Formula  Space group  System  observed  Functional  CBM effective mass [m0]
Pb₂CdO₃  I4/mmm, No. 139  -  -  TASK  0.56
Mg₄CdZnS₆  P2/m, No. 10  external pressure of 2 GPa  -  TASK  0.37
bismuth oxyselenide  I4/mmm, No. 139  -2.4% strain applied along the [100] axis  unstrained Bi2O2Se (body-centred tetragonal, I4/mmm): electron mass 0.14 m_e (single crystal, in the basal plane, 10 K, ARPES)  HLE17  0.21
KLiCdS2  C2/m  -  -  r²SCAN  0.30